Calculated properties

We ran DFT (PBE) on PbSrZr2O6 (Cm) and found that its ρ is 6.408 g cm⁻³, its average nearest-neighbor distance is 2.136 Å, its lattice parameter a is 5.960 Å, its lattice parameter b is 5.906 Å, its cell length c is 8.441 Å and its lattice angle β of the conventional cell is 91.02 degrees.
When SmLaRh2Ni2 (Imm2) is calculated with DFT (PBEsol), the ρ is 10.23 g cm⁻³, the average nearest-neighbor distance is 2.706 Å, the lattice parameter a is 5.061 Å, the lattice parameter b is 5.384 Å, the cell length c is 7.297 Å and the average Ni-site bond length (6 nearest neighbors) is 2.574 Å.
We ran DFT (PBEsol) on FePt2Pd (Pmmm) and found that its ρ is 16.22 g cm⁻³, its average nearest-neighbor distance is 2.678 Å, its lattice parameter a is 2.711 Å, its lattice parameter b is 3.802 Å, its cell length c is 5.488 Å and its average Pd-site bond length (12 nearest neighbors) is 2.729 Å.
When LuSc3AlN5 (R3m) is calculated with DFT (PBE), the ρ is 5.977 g cm⁻³, the average nearest-neighbor distance is 2.230 Å, the lattice parameter a is 3.180 Å and the average Lu-site bond length (6 nearest neighbors) is 2.309 Å.
When unstrained NiSi (Pnma) is measured, the density is 5.99 g/cm³. When B20 NiSi (P213) (+2% uniaxial strain along [001]) is calculated with DFT (PBEsol), the ρ is 6.438 g cm⁻³, the average nearest-neighbor distance is 2.345 Å, the shortest center-to-vertex distance in the Si coordination polyhedron is 2.345 Å, the longest center-to-vertex distance in the Si coordination polyhedron is 2.443 Å and the mean ε_trans is -0.818 %.
When W2ReO9 (P4/mmm) is calculated with DFT (PBEsol), the ρ is 7.069 g cm⁻³, the average nearest-neighbor distance is 1.889 Å, the lattice parameter a is 3.793 Å, the cell length c is 11.39 Å and the average Re-site bond length (6 nearest neighbors) is 1.887 Å.
In the lab, Bi2Rh2O7 (Fd-3m) shows a = 10.276 Å (295 K, neutron powder diffraction). When Bi2Rh2O7 pyrochlore is calculated with r2SCAN meta-GGA, the ρ is 8.983 g cm⁻³, the average nearest-neighbor distance is 2.063 Å, the lattice parameter a is 10.29 Å and the average Rh-site bond length (6 nearest neighbors) is 2.001 Å.
As measured, Co (Im-3m) has a = 2.827 Å (bcc). As measured, Co (hexagonal, P63/mmc) has a density of 8.9 g/cm³ (298 K). We ran DFT (PBE) on Co (Im-3m) and found that its ρ is 8.849 g cm⁻³, its average nearest-neighbor distance is 2.431 Å, its lattice parameter a is 2.807 Å and its average Co-site bond length (8 nearest neighbors) is 2.431 Å.
When In3B3N5As (P3m1) is calculated with DFT (PBE), the ρ is 5.852 g cm⁻³, the average nearest-neighbor distance is 1.852 Å, the lattice parameter a is 3.240 Å, the cell length c is 16.29 Å and the mean first-shell distance at the N site is 1.920 Å.
When LuGaYN3 (Imm2) is calculated with DFT (PBE), the ρ is 8.095 g cm⁻³, the average nearest-neighbor distance is 2.268 Å, the lattice parameter a is 3.297 Å, the lattice parameter b is 4.791 Å, the cell length c is 9.756 Å and the average Y-site bond length (6 nearest neighbors) is 2.382 Å.
When Os2BSb (P21) is calculated with DFT (PBE), the ρ is 13.05 g cm⁻³, the average nearest-neighbor distance is 2.250 Å, the lattice parameter a is 4.242 Å, the lattice parameter b is 5.369 Å, the cell length c is 5.741 Å and the lattice angle β of the conventional cell is 93.06 degrees.
When HfSn3O8 (Cmmm) is calculated with r2SCAN meta-GGA, the ρ is 8.447 g cm⁻³, the average nearest-neighbor distance is 2.183 Å, the lattice parameter a is 7.242 Å, the lattice parameter b is 10.14 Å, the cell length c is 3.548 Å and the average Sn-site bond length (8 nearest neighbors) is 2.197 Å.
We ran DFT-LDA on L11 CuNi and found that its ρ is 9.740 g cm⁻³, its average nearest-neighbor distance is 2.446 Å, its lattice parameter a is 2.446 Å, its cell length c is 12.06 Å and its average Cu-site bond length (12 nearest neighbors) is 2.452 Å.
We ran r2SCAN meta-GGA on AgSrLaTeO6 (F-43m) and found that its ρ is 6.512 g cm⁻³, its average nearest-neighbor distance is 2.147 Å, its lattice parameter a is 8.287 Å and its average Sr-site bond length (12 nearest neighbors) is 2.934 Å.
We ran DFT (PBEsol) on ordered In0.5Ga0.5P (P3m1) and found that its ρ is 4.510 g cm⁻³, its average nearest-neighbor distance is 2.405 Å, its lattice parameter a is 3.986 Å, its cell length c is 6.593 Å and its average P-site bond length (4 nearest neighbors) is 2.453 Å.
When Sn3V2S2Se8 (P3m1) is calculated with PBE+D3(BJ), the ρ is 5.688 g cm⁻³, the average nearest-neighbor distance is 2.599 Å, the lattice parameter a is 3.659 Å, the cell length c is 29.05 Å and the average Sn-site bond length (6 nearest neighbors) is 2.664 Å.
When Ge2VAsS5 (P3m1) is calculated with rVV10, the ρ is 3.968 g cm⁻³, the average nearest-neighbor distance is 2.557 Å, the lattice parameter a is 3.726 Å, the cell length c is 15.02 Å and the average As-site bond length (6 nearest neighbors) is 2.675 Å.
When GeWO5 (Pm) (at 12 GPa) is calculated with DFT (PBE), the ρ is 6.617 g cm⁻³, the average nearest-neighbor distance is 1.845 Å and the average Ge-site bond length (5 nearest neighbors) is 1.870 Å.
We ran DFT (PBE) on ordered Ga0.5Al0.5N (P3m1) (P3m1 order with 38% unlike pairs) and found that its ρ is 4.624 g cm⁻³, its average nearest-neighbor distance is 1.923 Å, its lattice parameter a is 3.172 Å and its cell length c is 20.56 Å.
We ran DFT (PBEsol) on LiAlS2 (R3m) and found that its ρ is 2.092 g cm⁻³, its average nearest-neighbor distance is 2.228 Å, its lattice parameter a is 3.751 Å, its cell length c is 19.16 Å and its average S-site bond length (4 nearest neighbors) is 2.333 Å.
When TaAs (I41md) is measured, a = 3.435, c = 11.641 Å (body-centred tetragonal NbAs type, literature crystal structure determination). We ran DFT (PBEsol) on TaAs (I41md) and found that its ρ is 12.42 g cm⁻³, its average nearest-neighbor distance is 2.598 Å, its lattice parameter a is 3.434 Å, its cell length c is 11.60 Å and its average Ta-site bond length (6 nearest neighbors) is 2.604 Å.
As measured, P2O3 (monoclinic, P21/m) has a density of 2.135 g/cm³. We ran r2SCAN+D3(BJ) on P2O3 (Fd-3m) and found that its ρ is 2.220 g cm⁻³, its average nearest-neighbor distance is 1.651 Å, its lattice parameter a is 10.96 Å and its average P-site bond length (3 nearest neighbors) is 1.651 Å.
We ran DFT (PBE) on Zr6AlSiC4 (P-6m2) and found that its ρ is 5.762 g cm⁻³, its average nearest-neighbor distance is 2.404 Å, its lattice parameter a is 3.341 Å, its cell length c is 19.39 Å and its mean first-shell distance at the Zr site is 2.329 Å.
When AgAuSn8 (C222) is calculated with DFT-LDA, the ρ is 8.596 g cm⁻³, the average nearest-neighbor distance is 2.837 Å, the lattice parameter a is 6.429 Å, the lattice parameter b is 11.64 Å, the cell length c is 6.475 Å and the average Ag-site bond length (8 nearest neighbors) is 2.851 Å.
When Ag2HgSiTe4 (I-42m) is calculated with r2SCAN meta-GGA, the ρ is 6.271 g cm⁻³, the average nearest-neighbor distance is 2.643 Å, the lattice parameter a is 6.323 Å, the cell length c is 12.65 Å and the average Ag-site bond length (4 nearest neighbors) is 2.770 Å.
When K5Cl4Br (R-3m) is calculated with DFT (PBEsol), the ρ is 2.214 g cm⁻³, the average nearest-neighbor distance is 3.141 Å, the lattice parameter a is 4.455 Å, the cell length c is 54.63 Å and the average K-site bond length (6 nearest neighbors) is 3.152 Å.
Experimentally, LuN (Fm-3m) has a density of 11.6 g/cm³ and a = 4.766 Å (diffraction). When LuN (Fm-3m) is calculated with DFT (PBE), the ρ is 11.69 g cm⁻³, the average nearest-neighbor distance is 2.376 Å, the lattice parameter a is 4.752 Å and the average N-site bond length (6 nearest neighbors) is 2.376 Å.
When LiBeBi (P4/nmm) is calculated with DFT (PBE), the ρ is 6.483 g cm⁻³, the average nearest-neighbor distance is 2.716 Å, the lattice parameter a is 4.185 Å, the cell length c is 6.579 Å and the average Bi-site bond length (4 nearest neighbors) is 2.664 Å.
When ScGaAl2O6 (R3) is calculated with DFT (PBE), the ρ is 4.451 g cm⁻³, the average nearest-neighbor distance is 1.917 Å, the lattice parameter a is 5.001 Å, the cell length c is 13.67 Å and the average Sc-site bond length (6 nearest neighbors) is 2.129 Å.
When Mg2TiGeS6 (R3) is calculated with DFT (PBE), the ρ is 3.066 g cm⁻³, the average nearest-neighbor distance is 2.423 Å, the lattice parameter a is 6.270 Å, the cell length c is 17.25 Å and the average S-site bond length (4 nearest neighbors) is 2.525 Å.
We ran rVV10 on ordered Sn0.5Ge0.5Se (Pmn21) and found that its ρ is 5.384 g cm⁻³, its average nearest-neighbor distance is 2.716 Å, its lattice parameter a is 4.090 Å, its lattice parameter b is 11.54 Å, its cell length c is 4.565 Å and its average Se-site bond length (3 nearest neighbors) is 2.735 Å.
We ran DFT (PBEsol) on CaHfCu10 (P6/mmm) and found that its ρ is 8.537 g cm⁻³, its average nearest-neighbor distance is 2.508 Å, its lattice parameter a is 4.875 Å, its cell length c is 8.070 Å and its mean first-shell distance at the Cu site is 2.543 Å.